DFT results

We ran r2SCAN+D3(BJ) on Ba2Si (Fm-3m) and found that its volume is 42 A^3/atom.
When 2H-Ag is calculated with SCAN, the volume is 17 A^3/atom. Experimentally, Ag (P63/mmc) has a volume of 17.81 Å³/atom (diffraction).
When tetragonal Cs2PbSnCl6 (P4/mmm) is calculated with DFT-PBE, the volume is 37 A^3/atom.
When spinel NiCr2O4 (Fd-3m) (-2.25% axial strain in the [001] direction) is calculated with DFT-PBEsol, the volume is 10 A^3/atom. In experiments on unstrained NiCr2O4 (Fd-3m), the volume is 10.24 Å³/atom (302 K, diffraction).
We ran DFT-r2SCAN on tetragonal ZrS2 (P42/nmc) and found that its volume is 21 A^3/atom.
When L12 PtNi3 (Pm-3m) is calculated with DFT-r2SCAN, the volume is 12 A^3/atom.
When monoclinic ZrPdGe2Si2 (C2) is calculated with DFT-PBEsol, the volume is 16 A^3/atom.
When LiH (Fm-3m) is calculated with MACE-MPA-0+D3(BJ) (machine-learned potential), the volume is 7 A^3/atom. In experiments on LiH (Fm-3m), the volume is 8.16 Å³/atom (diffraction).
When tetragonal PbSnZr2O6 (P4/mmm) is calculated with MACE-MPA-0 (machine-learned potential), the volume is 15 A^3/atom.
We ran PET-MAD-S 1.6 (machine-learned potential) on tetragonal W2AuAl5 (P4/mmm) (under biaxial strain of +0.5% in the (001) plane) and found that its volume is 15 A^3/atom.
We ran PW91 on AlB2-type HfB2 and found that its volume is 10 A^3/atom. When HfB2 (P6/mmm) is measured, the volume is 9.90 Å³/atom (diffraction).
We ran DFT-PBE on orthorhombic La2NCl3 (Ibam) (under biaxial strain of +0.5% in the (001) plane) and found that its volume is 26 A^3/atom.